First-principles data

| formula | space group | case | method | remark | result | experiment |
|---|---|---|---|---|---|---|
| Nb3In | Cmcm | - | WC | doubtful: it includes the strain energy of another functional's geometry | relative total energy (P4/mmm phase taken as zero) 17.16 meV atom⁻¹ | - |
| h-BN | - | - | LDA | - | calculated smallest direct gap 4.426 eV | BN (hexagonal layered, P63/mmc): smallest direct gap = 6.36 eV (film, 300 K, photocurrent excitation spectroscopy) |
| RbMgAsBr₅Cl | No. 1 | - | r²SCAN | - | calculated band-gap energy 3.4 eV | - |
| NbCo2Cu | P4/mmm | - | SevenNet-0 (machine-learned potential) | doubtful: it relaxed to a cell whose proportions differ from the given one's by over 8% | G_H 41.28 GPa; aggregate Young's modulus Y (VRH) 115.5 GPa; elastic stiffness c11 214.4 GPa; elastic stiffness c12 177.6 GPa; elastic stiffness c13 161.3 GPa; elastic stiffness c33 293.4 GPa | - |
| KIrO₂ | No. 194 | - | r²SCAN | doubtful: two programs disagree under PBEsol | CBM effective mass 1.30 m_e | - |
| LaPdAuAg | R3m | - | GGA-PBEsol | - | formation energy -0.5 eV per atom | - |
| CdSnS₂ | No. 12 | (001) in-plane biaxial strain of +2.4%, no out-of-plane cell relaxation | CHGNet 0.3.0 (machine-learned potential) | without LO-TO splitting | highest optical phonon frequency at Γ 174 cm-1 | - |
| Al₄CO₄ | No. 36 | +1% biaxial strain parallel to (001) | GGA-PBEsol | - | lowest zone-center optical phonon frequency (negative if imaginary) 152.2 cm-1; mean high-frequency relative permittivity 3.369; n_∞ (orientational average) 1.835 | unstrained Al4CO4 (orthorhombic): refractive index = 2.01 (at 589 nm, greatest principal value) |
| Ge₃Si₂C | No. 156 | +0.5% biaxial strain parallel to (101̄0) | LDA | - | mean atomic volume 18 Å³/atom | - |
| SnZrGe₂O₇ | No. 5 | - | B3LYP | - | calculated band-gap energy 4.5 eV | - |
| Cs₃AuBr₂ | No. 139 | - | GGA-PBEsol | - | formation energy -1.3 eV per atom | - |
| Tl₃AsSe₃ | No. 160 | at p = 1.5 GPa | PET-MAD-S 1.6 (machine-learned potential) | - | lowest zone-center optical phonon frequency (negative if imaginary) 31.36 cm-1 | - |